Simulation summary

monoclinic Co2Ni5W5 (C2/m, No. 12) by vdW-DF-C09 → electronic density of states near the Fermi level (within about 0.4 eV) 0.962 states/eV per atom
trigonal Bi4TiZr3 (P3m1, No. 156) by HSE → theoretical energy band gap 0.0 eV
trigonal NaRuS2 (P-3m1, No. 164) by PET-OMat-S (machine-learned potential) → bulk modulus K 62 GPa
orthorhombic Si2Sn (Pmna, No. 53) by GGA-PBEsol → V/N 24 Å³/atom
paramelaconite (Cu4O3) by HSE (remark: doubtful) → theoretical energy band gap 1.8 eV; vs expt.: Cu4O3 (I41/amd): band gap 1.34 eV (film, UV-visible transmission)
trigonal Hg5S3Se3Zn (P3m1, No. 156) by Stillinger-Weber (force field) → bulk modulus K 63 GPa
orthorhombic O6Si2Sn (C222, No. 21), (001) biaxial strain, ε = -2.4% by rev-vdW-DF2 → hole conductivity effective mass (directional harmonic mean) 1.807 m0
Ba2OsP2 (I4/mmm) by LDA (remark: doubtful: it includes the strain energy of another functional's geometry) → enthalpy of formation -0.3 eV/atom
triclinic BaO5SrY2 (P-1, No. 2), (001) biaxial strain, ε = -0.75% by PET-OMat-S (machine-learned potential) → energy relative to the unstrained structure 0.860 meV per atom, average in-plane normal stress (+ tensile, − compressive) -1.089 GPa
BeNaAgSiSe4 (C2) by HSE → enthalpy of formation -0.7 eV/atom
tetragonal CoIr2Pt (P4mm, No. 99), magnetic ordering: 90° spiral by rVV10 (remark: doubtful) → relative energy vs. the run started with all spins parallel 65.41 meV per Co atom
UNiP2 (P4/nmm), +1.5% biaxial strain in the (001) plane by LDA → net magnetic moment μ 0.2 μB/atom
orthorhombic SSeZn2 (Pmmn, No. 59) by r²SCAN → V/N 17 Å³/atom
tetragonal CrIr2Ni (I-4m2, No. 119) by GGA-PBEsol → V/N 13 Å³/atom
tetragonal Cu12FeIn3 (P4/mmm, No. 123), +1.5% uniaxial strain parallel to [100] by SevenNet-l3i5 (machine-learned potential) → energy relative to the unstrained structure 0.542 meV per atom, axial stress under uniaxial loading (tensile positive) 0.856 GPa
orthorhombic Ag3SnSr4 (Pmm2, No. 25), (001) biaxial strain, ε = +3% by r²SCAN → V/N 34 Å³/atom
rock-salt TlCl (Fm-3m), -2% biaxial strain in the (110) plane by GGA-PBEsol (remark: without LO-TO splitting) → highest optical phonon frequency at Γ 94 cm-1; vs expt.: unstrained TlCl (Pm-3m): zone-centre TO phonon 63 cm⁻¹ (infrared reflectivity oscillator fit)
tetragonal Bi2CsMg2Rb (P4mm, No. 99) by GGA-PBEsol → c33 22.90 GPa, c44 7.75 GPa, Poisson's ratio from the Hill-averaged bulk and shear moduli 0.236, aggregate compressional wave velocity VP 2.521 km s⁻¹, isotropic aggregate VS 1.481 km s⁻¹, ΘD (elastic) 147.4 K
rhombohedral Co3Ni2 (R-3m, No. 166) by HSE → V/N 11 Å³/atom
tetragonal Al4As4BSb (I-4m2, No. 119) by GGA-PBEsol → theoretical energy band gap 0.2 eV
monoclinic C16H28CuN2O2 (C2/c, No. 15), (100) biaxial strain, ε = -2.25% by rVV10 → theoretical energy band gap 0.7 eV
trigonal CoFe2 (P-3m1, No. 164), (0001) biaxial strain, ε = +2.4% by PBEsol+DMFT → largest screened d-shell local moment in the paramagnetic phase 2.021 μB, maximum equal-time d-shell moment 2.476 μB
orthorhombic MgPb2Se3 (Immm, No. 71), (001) biaxial strain, ε = +1% by GGA-PBEsol → hole conductivity effective mass (directional harmonic mean) 0.189 m0, energy relative to the unstrained structure 1.508 meV per atom, average in-plane normal stress (+ tensile, − compressive) 1.006 GPa
α-CF4, P = 1.5 GPa by LDA (remark: doubtful) → hole conductivity effective mass (directional harmonic mean) 5.162 m0
IBrCl2 (P-1) by PET-MAD-S 1.6+D3(BJ) (machine-learned potential) → enthalpy of formation -0.4 eV/atom
monoclinic MoSe2 (P2_1/m, No. 11), (001) biaxial strain, ε = -3.6% by rev-vdW-DF2 → V/N 21 Å³/atom
rhombohedral Cu3IrY2 (R-3m, No. 166) by GGA-PBEsol → V/N 16 Å³/atom
monoclinic Fe3Mn2Ni (C2/m, No. 12), P = 9 GPa by AM05 → electronic density of states near the Fermi level (within about 0.2 eV) 1.095 states/eV per atom, spin polarization ratio near the Fermi energy 2.68 %, largest on-site spin moment 0.756 μB
trigonal Cd2S3Sn (P-3m1, No. 164) by GGA-PBEsol → c44 35.98 GPa, Poisson's ratio from the Hill-averaged bulk and shear moduli 0.320, aggregate compressional wave velocity VP 4.500 km s⁻¹, isotropic aggregate VS 2.316 km s⁻¹, ΘD (elastic) 279.6 K
rhombohedral Ag6AsO8P (R3, No. 146), (10-10) biaxial strain, ε = -1.5% by r²SCAN → lattice parameter c 10.41 Å, theoretical density 6.542 g/cm^3, mean nearest-neighbour distance 1.861 Å, smallest first-neighbour distance of silver 2.231 Å, maximum first-shell Ag–neighbour separation r_max 2.521 Å, strain component in the direction normal to (10-10) 2.346 %
hexagonal BrHg2N (P6_3/mmc, No. 194) by r²SCAN → enthalpy of formation 0.1 eV/atom; vs expt.: BrHg2N (phase not stated): formation enthalpy 15 kcal/mol, or 0.163 eV/atom
InB2 (P6/mmm) by r²SCAN → electronic density of states near the Fermi level (within about 0.2 eV) 0.261 states/eV per atom, mean carrier speed at the Fermi energy 13.32 10⁵ m/s